Calculations on Al5N4As in I-4m2 with PET-OMat-S (machine-learned potential) yield a minimum optical phonon frequency ω_min at the Γ point (imaginary modes negative) of 112.5 1/cm.
Calculations on ordered SrCdSi0.5Ge0.5 in P4mm with r2SCAN meta-GGA yield a mean density of states in a window of roughly ±0.2 eV centred on EF of 0.182 states/eV per atom.
With DFT (PBEsol), we obtain for ScInN2 in Pmmn (-1% uniaxial strain along [001]) a strain energy of 1.173 meV per atom and a stress along the uniaxial loading direction (positive for tension) of -3.009 GPa.
With DFT (PBEsol), we obtain for CsSrInCl6 in P312 an elastic constant C33 of 12.26 GPa, an elastic constant C44 of 5.68 GPa, an isotropic Poisson ratio (VRH) of 0.346, a vL (polycrystal) of 2.599 km s⁻¹, a vt (polycrystal) of 1.262 km s⁻¹ and a Debye temperature from elastic wave velocities of 127.7 K.
Calculations on Ca2HfVN4 in P2/m with MACE-MPA-0 (machine-learned potential) yield a cell volume per atom of 12.1 Å^3/atom.
Calculations on MgCd3Se4 in Cm with HSE06 hybrid DFT (remark: doubtful: it includes the strain energy of another functional's geometry) yield a formation energy referenced to the P63mc phases of CdSe and MgSe of 2.381 meV per atom.
With DFT-LDA, we obtain for ScHfP2 in R-3m a theoretical E_gap of 0.00 eV.
Calculations on ordered In0.5Al0.5P0.5As0.5 in Pmm2 (+1.5% axial strain along [001] at fixed cross-section) with DFT (PBEsol) (remark: without LO-TO splitting) yield a highest-frequency Γ mode without LO–TO splitting of 401 1/cm.
Experiment gives Zn3InGaO6 (amorphous) an optical gap of 2.95 eV (298 K, nominal target composition, film Zn content differs, Tauc plot). With r2SCAN meta-GGA, we obtain for Zn3InGaO6 in R3m a theoretical E_gap of 1.56 eV.
Calculations on CaCdAsH in P6_3mc (ε_[11-20] = +0.5%, uniaxial) with B1WC yield a theoretical E_gap of 1.90 eV.
With PET-OMat-S+D3(BJ) (machine-learned potential), we obtain for BiSb3S4TeSe in Cm a G_Hill of 16.09 GPa, a polycrystalline Young's modulus (Hill) of 41.38 GPa, a highest Gamma-point phonon wavenumber of the calculated cell of 253.6 1/cm, a formation energy referenced to the Cm phases of BiSb3S4Te2 and BiSb3S4Se2 of 1.702 meV per atom and an isotropic Poisson ratio (VRH) of 0.286.
Calculations on ordered Zr0.5Ti0.5N in P-6m2 with PET-OMat-S (machine-learned potential) yield an enthalpy of formation of -1.66 eV atom⁻¹.
Calculations on Cd3In2GaP3Se3 in Cm (ε_biax = +1.6% in the (010) plane) with DFT (PBEsol) yield a cell volume per atom of 26.1 Å^3/atom.
With DFT (PBEsol), we obtain for Sc4HfNbCo6 in I4/mmm an enthalpy of formation of -0.33 eV atom⁻¹.
Calculations on MgAl4As4Se in R3m with DFT (PBEsol) yield a cell volume per atom of 23.4 Å^3/atom.
With r2SCAN meta-GGA, we obtain for SrSc2O4 in Ama2 (+1% biaxial strain in the (010) plane) (remark: without LO-TO splitting) a highest-frequency Γ mode without LO–TO splitting of 730 1/cm.
Calculations on LaNi4Si in Cmmm with r2SCAN+rVV10 yield a cell volume per atom of 14.0 Å^3/atom.
Calculations on L12 TiCo3 in Pm-3m (ε_biax = -1.2% in the (110) plane) with r2SCAN meta-GGA (remark: doubtful) yield a total magnetic moment per atom of 0.69 μ_B/atom.
Calculations on Na2AcLuS4 in P2/m with MACE-MPA-0+D3(BJ) (machine-learned potential) yield a minimum optical phonon frequency ω_min at the Γ point (imaginary modes negative) of 54.64 1/cm.
When WS2 (P63/mmc) is measured, the thermal conductivity is 53 W/(m K) (bilayer) and the thermal conductivity is 124 W/(m K) (in the basal plane, 295 K). With rev-vdW-DF2, we obtain for 3R-tungsten disulfide a minimum optical phonon frequency ω_min at the Γ point (imaginary modes negative) of 290.9 1/cm, a lattice thermal conductivity (κxx + κyy + κzz)/3 at 300 K of 119.9 W/m-K, a 300 K lattice thermal conductivity (LTC) transverse to the c axis of 178.3 W/m-K and an isotopically pure lattice thermal conductivity κ_pure at 300 K, averaged over x, y and z of 164.7 W/m-K.
Calculations on MgSe in P42/mnm (-0.8% biaxial strain in the (100) plane) with CHGNet 0.3.0 (machine-learned potential) yield a cell volume per atom of 27.8 Å^3/atom.
Calculations on GaAl2NP2 in P3m1 with PET-OMAD-S (machine-learned potential) yield a cell volume per atom of 16.8 Å^3/atom.
With DFT (PBEsol), we obtain for SrPd2SiAs in I4mm a mean density of states in a window of roughly ±0.2 eV centred on EF of 0.468 states/eV per atom, a G_Hill of 43.94 GPa, a polycrystalline Young's modulus (Hill) of 115.3 GPa, an elastic constant C11 of 170.5 GPa, an elastic constant C12 of 46.29 GPa and an elastic constant C13 of 82.75 GPa.
With r2SCAN meta-GGA, we obtain for Sn4CdTe5 in I4 (on the lattice of Sn4GeTe5) a minimum optical phonon frequency ω_min at the Γ point (imaginary modes negative) of -40.10 1/cm.